MACE-MPA-0 (machine-learned potential) predicts that SrPbSn2O6 (I-42m, No. 121) (uniaxial strain ε = -2% along [001]) has a volume of 13.7 Å³/atom.
GGA-PBEsol gives GaBAs2 (R3m, No. 160) a volume of 17.9 Å³/atom.
GGA-PBE predicts that Er2TcCo3 (P63/mmc, No. 194) has a volume of 15.6 Å³/atom.
MACE-MPA-0 (machine-learned potential) gives TaNb2W3C5 (Cm) (-1% biaxial strain in the (010) plane) a volume of 11.7 Å³/atom.
GGA-PBEsol gives Pb7S4Se3 (R-3m, No. 166) (ordering with R-3m symmetry, 29% of pairs unlike) a volume of 26.8 Å³/atom.
PBE+D3(BJ) gives GaS (gallium monosulfide) (R-3m, No. 166) a volume of 21.6 Å³/atom. When GaS (P63/mmc) is measured, the volume is 21.57 Å³/atom (diffraction).
PET-OMat-S (machine-learned potential) gives Ta2VC3 (I4/mmm, No. 139) (+0.75% (001) biaxial strain) a volume of 10.8 Å³/atom.
r²SCAN predicts that Hg4SeTe3 (P-43m) (-3.6% uniaxial strain along [111]) has a volume of 33.5 Å³/atom.
GGA-PBE gives Ba2TiSnO6 (P4/mmm, No. 123) (-3% (110) biaxial strain) a volume of 13.4 Å³/atom.
rev-vdW-DF2 gives kochkarite (PbBi4Te7) (under 4 GPa pressure) a volume of 31.8 Å³/atom.
r²SCAN gives HfTi5Si6 (Pmmm, No. 47) a volume of 14.9 Å³/atom.
LDA predicts that Ni2GaAl (P4/mmm, No. 123) (-1% (110) biaxial strain) has a volume of 11.4 Å³/atom.
GGA-PBE gives C54-titanium disilicide (uniaxial strain ε = -1% along [001]) a volume of 14.1 Å³/atom. In the lab, unstrained TiSi2 (Fddd) shows a volume of 14.14 Å³/atom (diffraction).
LDA predicts that InGaSe2 (P63mc, No. 186) has a volume of 25.7 Å³/atom.
Buckingham (force field) predicts that TiO2 (P6422) has a volume of 21.4 Å³/atom. Measurements on TiO2 (P42/mnm) find a volume of 10.41 Å³/atom (diffraction).
PET-OMat-S (machine-learned potential) predicts that rhombohedral neodymium aluminum oxide has a volume of 10.9 Å³/atom. In the lab, it shows a volume of 10.69 Å³/atom (diffraction).
LDA gives SnMoTe4 (P2/m, No. 10) a volume of 27.8 Å³/atom.
MACE-MPA-0 (machine-learned potential) gives MgZnSe2 (Cm, No. 8) a volume of 25.5 Å³/atom.
GGA-PBEsol predicts that CsSnCl2Br (P4/mmm) (+1% biaxial strain in the (001) plane) has a volume of 36.1 Å³/atom.
r²SCAN predicts that rhombohedral germanium(II) telluride (+1.6% (11-20) biaxial strain) has a volume of 28.6 Å³/atom. As measured, unstrained GeTe (Fm-3m) has a volume of 26.81 Å³/atom (diffraction).
PET-OMat-S (machine-learned potential) gives IrNiGeSi (Pmc21, No. 26) (uniaxial strain ε = +2.4% along [001]) a volume of 14.1 Å³/atom.
LDA predicts that trigonal tellurium has a volume of 31.1 Å³/atom. Experimentally, it has a volume of 33.77 Å³/atom (diffraction).
SevenNet-l3i5 (machine-learned potential) gives Nb2WVO8 (Cmm2, No. 35) a volume of 12.2 Å³/atom.
PET-OMat-S (machine-learned potential) predicts that In5ScN6 (P31m) has a volume of 15.8 Å³/atom.
SevenNet-0 (machine-learned potential) gives PtHgO2 (P21/c) (-2% uniaxial strain along [010]) (remark: doubtful: it relaxed to a cell whose proportions differ from the given one's by over 8%) a volume of 15.5 Å³/atom.
GGA-PBEsol gives Ta3WMo2 (Amm2, No. 38) a volume of 16.4 Å³/atom.
r²SCAN predicts that Hf2ZrCN (R3m, No. 160) (-1% (0001) biaxial strain) has a volume of 14.5 Å³/atom.
GFN1-xTB (tight binding) predicts that wurtzite boron monophosphide has a volume of 12.0 Å³/atom. In experiments on BP (F-43m), the volume is 11.68 Å³/atom (diffraction).
PET-MAD-S 1.6 (machine-learned potential) gives InAlO3 (R32, No. 155) (uniaxial strain ε = +1.5% along [1-100]) a volume of 10.6 Å³/atom.
RPBE gives TiCo (Pm-3m, No. 221) (under 12 GPa pressure) a volume of 12.8 Å³/atom.
GGA-PBEsol predicts that α-elemental tantalum has a volume of 17.7 Å³/atom. When it is measured, the volume is 18.01 Å³/atom (diffraction).
PET-OMat-S (machine-learned potential) gives GaSc5N6 (P-6m2) (-1.5% uniaxial strain along [0001]) a volume of 13.2 Å³/atom.